Calculated properties

When W2V2S5Te3 [Pm] ((100) plane strained biaxially by -1.5%) is calculated with r2SCAN+D3(BJ), the volume is 20.2 Å³/atom.
When Cu2HfSSe2 [C2/m] (+1.2% axial strain in the [010] direction) is calculated with BEEF-vdW, the volume is 21.1 Å³/atom.
We ran SevenNet-l3i5 (machine-learned potential) on GaSc3N4 [Imm2] and found that its volume is 13.0 Å³/atom.
When K4HgP2 [R-3m] (-0.5% biaxial strain in the (11-20) plane) is calculated with DFT-LDA, the volume is 32.8 Å³/atom. Experimentally, unstrained K4HgP2 (R-3m) has a volume of 35.78 Å³/atom (diffraction).
When BaCuAlH6 [F-43m] is calculated with GGA-PBEsol, the volume is 11.3 Å³/atom.
We ran MACE-MPA-0 (machine-learned potential) on Tl2Mn3Se4 [Fmmm] (remark: not the ground state; doubtful: it relaxed to a cell whose proportions differ from the given one's by over 8%) and found that its volume is 26.6 Å³/atom.
We ran SevenNet-0 (machine-learned potential) on Zn5HgSiO8 [Immm] and found that its volume is 11.3 Å³/atom.
When CrIr3Ru2 [Amm2] (-1% uniaxial strain along [010]) is calculated with r²SCAN, the volume is 13.5 Å³/atom.
When Ga7P5Sb2 [R3m] is calculated with SevenNet-l3i5 (machine-learned potential), the volume is 23.1 Å³/atom.
We ran rVV10 on C7H5Sb [Pc] (remark: doubtful: the cell isn't fully relaxed) and found that its volume is 12.9 Å³/atom.
We ran DFT-LDA on Ti5Ga3 [Cmmm] and found that its volume is 15.0 Å³/atom. In experiments on Ti5Ga3 (P63/mcm), the volume is 16.55 Å³/atom (diffraction).
When BaAgGa6 [P4/mmm] is calculated with PET-OMat-S (machine-learned potential), the volume is 22.0 Å³/atom.
When Pd10InHgSe2 [I4/mmm] (+1% biaxial strain in the (001) plane) is calculated with PET-MAD-S 1.6 (machine-learned potential), the volume is 16.7 Å³/atom.
When Ta2Cr [I4/mmm] is calculated with HSE12, the volume is 15.8 Å³/atom.
We ran GGA-PBEsol on In5GaAlP7 [R3m] ((0001) plane strained biaxially by +2.4%) and found that its volume is 24.7 Å³/atom.
We ran r²SCAN on Y5O7 [C2/m] and found that its volume is 13.7 Å³/atom.